Computed values

orthorhombic HgSSi (Pmn2_1, #31) by DFT-PBEsol → lowest ω_opt(Γ) (< 0 if imaginary) 35.06 cm⁻¹
rhombohedral KZn4P3 (potassium zinc phosphide) (R-3m, #166) by DFT-HSE06 → heat of formation -0.4 eV per atom
hexagonal CSiTi2 (P6_3/mmc, #194), ε_biax = +0.5% in the (0001) plane by HISS → cell volume per atom 13 Å³/atom
orthorhombic AsAu2O8PSr2 (Amm2, #38) by MACE-MPA-0 (machine-learned potential) → cell volume per atom 15 Å³/atom
orthorhombic MgSiN2 (Pna21) by DFT-r2SCAN → lattice parameter a 5.272 Å, cell parameter along the b axis 6.453 Å, c lattice constant 4.985 Å, ρ_calc 3.149 g cm⁻³, avg. NN distance rNN 1.822 Å, minimum first-shell distance around N 1.732 Å; vs experiment: a = 5.272, b = 6.473, c = 4.986 Å (300 K, time-of-flight neutron powder diffraction, on the paper's own axes), density = 3140 kg/m³, or 3.14 g/cm³ (ceramic, 300 K)
tetragonal SrCdF4 (strontium cadmium fluoride) (I4_1/a, #88), lattice parameters set to SrZnF4 values by DFT-PBEsol → ε(0) 11
tetragonal HgSTe4Zn4 (I-4, #82) by MACE-MPA-0 (machine-learned potential) → G_VRH 19.60 GPa, VRH-averaged elastic modulus E 51.19 GPa, C11 65.54 GPa, C12 30.21 GPa, C13 36.18 GPa, C33 59.49 GPa
trigonal MgYAlGe2 (magnesium yttrium aluminum germanide) (P3m1, #156) by PET-OMat-S (machine-learned potential) (remark: without LO-TO splitting) → highest optical phonon frequency at Γ 286 cm⁻¹
hexagonal Pt3Sb (platinum antimonide) (P6_3/mmc, #194), lattice parameters set to Rh3Sb values by MS-B86bl → N(E) within ~0.2 eV of EF 0.611 states/eV per atom
tetragonal intermetallic ZrCdGa2 (P4/mmm, #123) by DFT-r2SCAN → lowest ω_opt(Γ) (< 0 if imaginary) 110.1 cm⁻¹
hexagonal intermetallic NbNi6Al (P-6m2, #187) by DFT-HSE06 (remark: doubtful: it includes the strain energy of another functional's geometry) → heat of formation -0.3 eV per atom
wurtzite GaP (P6_3mc, #186) by r²SCAN+D3(BJ)-ATM → calculated smallest direct gap 1.738 eV; vs experiment: GaP (wurtzite, P63mc): band gap = 2.13 eV (nanostructure, 4 K)
rock-salt NY (Fm-3m, #225), ε_biax = +1% in the (001) plane by PET-OMAD-S (machine-learned potential) (remark: without LO-TO splitting) → highest optical phonon frequency at Γ 258 cm⁻¹
Cd5Se3Te2 (R3m) by DFT-HSE06 → cell volume per atom 31 Å³/atom
orthorhombic ordered AgBr0.5Cl0.5 (Cmmm, #65), lattice parameters set to Na2BrCl values by DFT-PBEsol → avg. NN distance rNN 2.727 Å, average distance from the Ag site to its 4 nearest neighbors 2.753 Å
tetragonal As2Ga4PSb (I-42m, #121) by GFN1-xTB (tight binding) (remark: without LO-TO splitting) → highest optical phonon frequency at Γ 301 cm⁻¹